Computed values

Task: estimate the GGA-PBE result for Ti2CoCu in Pm.
Answer: density of states within about 0.2 eV of the Fermi level 0.935 states/eV per atom and mean Fermi velocity 2.323 10⁵ m/s

Q: What does HSE06@PBE give for a sheet of HgPSe2S?
A: The calculated smallest direct gap is 2.351 eV.

Task: estimate the rev-vdW-DF2 result for monoclinic WMo3S4Te4 in Pm (biaxially strained by +3% in the (001) plane).
Answer: lattice constant a 5.937 Å, lattice constant b 3.445 Å, lattice constant c 13.38 Å, density 6.738 g/cm³, mean distance to the nearest neighbour 2.541 Å and shortest distance from Mo to its first shell of neighbours 2.436 Å

Task: estimate the rigid-ion Morse (force field) result for tetragonal Sr2ZrSnO6 in I4/m (+1.5% (001) biaxial strain, out-of-plane dimension fixed).
Answer: energy relative to the unstrained cell 6.431 meV/atom and mean in-plane stress, positive in tension 4.813 GPa

Q: What does GGA-PBEsol give for orthorhombic InGaAlSb3 in Imm2 (biaxially strained by +1% in the (100) plane)?
A: The volume is 31 Å³ per atom.

Q: What does PET-OMat-S (machine-learned potential) give for tetragonal Ga3NAs2 in I-4m2?
A: The bulk modulus is 78 GPa.

Q: What does PET-MAD-S 1.6 (machine-learned potential) give for cubic Ca3In in Fm-3m?
A: The formation energy is -0.3 eV per atom.

Q: What does GGA-PBEsol give for orthorhombic HfSi3O8 in Cmmm?
A: The calculated smallest direct gap is 3.107 eV.

Task: estimate the GGA-PBE result for triclinic Hf3ZrO8 in P-1 (remark: doubtful).
Answer: hole mass (harmonic mean over directions) 1.262 m_e

Task: estimate the MACE-MPA-0 (machine-learned potential) result for trigonal GaSc2N3 in P-3m1.
Answer: lowest optical phonon at the zone centre (negative if imaginary) 104.0 cm⁻¹

Task: estimate the MACE-MPA-0 (machine-learned potential) result for hexagonal manganese monotelluride in P63/mmc (biaxially strained by +3.6% in the (0001) plane).
Answer: energy relative to the unstrained cell 13.15 meV/atom and mean in-plane stress, positive in tension 2.389 GPa

Q: What does GGA-PBE give for a free-standing 2D crystal of HfSeTe?
A: The density of states within about 0.2 eV of the Fermi level is 0.234 states/eV per atom.

Task: estimate the GGA-PBE result for triclinic Sn3Si2GeO12 in P1.
Answer: lattice constant a 5.172 Å, lattice constant b 5.916 Å, lattice constant c 9.449 Å, density 3.889 g/cm³ and mean distance to the nearest neighbour 1.754 Å

Q: What does GGA-PBE give for hexagonal Zn2SeTe in P-6m2?
A: The density of states within about 0.2 eV of the Fermi level is 0.228 states/eV per atom and the mean Fermi velocity is 5.041 10⁵ m/s.

Task: estimate the SevenNet-l3i5 (machine-learned potential) result for trigonal MgCd2ZnO4 in P3m1.
Answer: shear modulus (Hill average) 28.43 GPa, Young's modulus (Hill average) 78.23 GPa, elastic constant C11 137.0 GPa, elastic constant C12 81.37 GPa, elastic constant C13 84.30 GPa and elastic constant C33 179.3 GPa

Q: What does GGA-PBE give for cubic disilver selenide in Fm-3m?
A: The volume is 22 Å³ per atom.
Measurements on Ag2Se (P212121) find a volume of 19.86 Å³/atom (290 K, diffraction).

Task: estimate the r²SCAN result for Nb3TiO8 in C222.
Answer: density of states within about 0.4 eV of the Fermi level 0.359 states/eV per atom

Task: estimate the GGA-PBEsol result for tetragonal strontium zirconium trioxide in P4mm (at 5 GPa).
Answer: enthalpy relative to the Pm-3m structure -4.55 meV/atom

Q: What does DFT-LDA give for triclinic CsRbLu2Se4 in P1 (remark: doubtful: it includes the strain energy of another functional's geometry)?
A: The energy relative to the C2/m order is 0.108 meV/atom.

Task: estimate the PBE+U result for tetragonal lead(II) titanate (biaxially strained by +0.8% in the (110) plane).
Answer: volume 14 Å³ per atom
As measured, unstrained PbTiO3 (P4mm) has a volume of 12.66 Å³/atom (90 K, diffraction).

Task: estimate the HSE result for rhombohedral MoAsF in R3m (+2.25% uniaxial strain parallel to [1-100]).
Answer: calculated smallest direct gap 2.143 eV

Q: What does DFT-LDA give for rhombohedral InWAs3 in R-3c (with the lattice vectors of LaWAs3)?
A: The density of states within about 0.2 eV of the Fermi level is 0.643 states/eV per atom.

Task: estimate the EAM (force field) result for orthorhombic W3Mo3PtAg in Pmmm.
Answer: bulk modulus 163 GPa

Q: What does r²SCAN give for tetragonal hafnium disilicide in I4/mmm?
A: The density of states within about 0.2 eV of the Fermi level is 0.577 states/eV per atom and the mean Fermi velocity is 6.082 10⁵ m/s.

Task: estimate the rev-vdW-DF2 result for AlB3N4 in Pmm2 (at 0.5 GPa).
Answer: lattice constant a 2.645 Å, lattice constant b 6.297 Å, lattice constant c 4.716 Å, density 2.441 g/cm³, mean distance to the nearest neighbour 1.502 Å and shortest distance from N to its first shell of neighbours 1.368 Å

Q: What does PBE+D3(BJ) give for orthorhombic P2Te3 in Pnma?
A: The longest distance from Te to its first shell of neighbours is 3.047 Å.

Task: estimate the GGA-PBEsol result for rhombohedral Hf4TiCN4 in R3m (-4.5% (0001) biaxial strain, out-of-plane dimension fixed).
Answer: density of states within about 0.2 eV of the Fermi level 0.275 states/eV per atom, energy relative to the unstrained cell 103.1 meV/atom and mean in-plane stress, positive in tension -36.20 GPa

Task: estimate the HSE06@PBE result for hexagonal InGaSSe in P-6m2.
Answer: calculated band gap 1.3 eV

Q: What does DFT-LDA give for columbium?
A: The density of states within about 0.2 eV of the Fermi level is 1.459 states/eV per atom and the mean Fermi velocity is 5.805 10⁵ m/s.

Q: What does rev-vdW-DF2 give for trigonal Pb2CaI6 in P3m1?
A: The calculated smallest direct gap is 2.317 eV.

Q: What does GW (G0W0 from PBE) give for trigonal BaAlSiH in P3m1 (biaxially strained by +3% in the (10-10) plane) (remark: doubtful: the step to a band edge, which was taken from another method's bands, may not hold here)?
A: The calculated smallest direct gap is 1.441 eV.

Task: estimate the GGA-PBE result for a free-standing 2D crystal of In6TeS2Se3.
Answer: lattice constant a 7.054 Å, mean distance to the nearest neighbour 2.647 Å and height between the outermost atoms 5.636 Å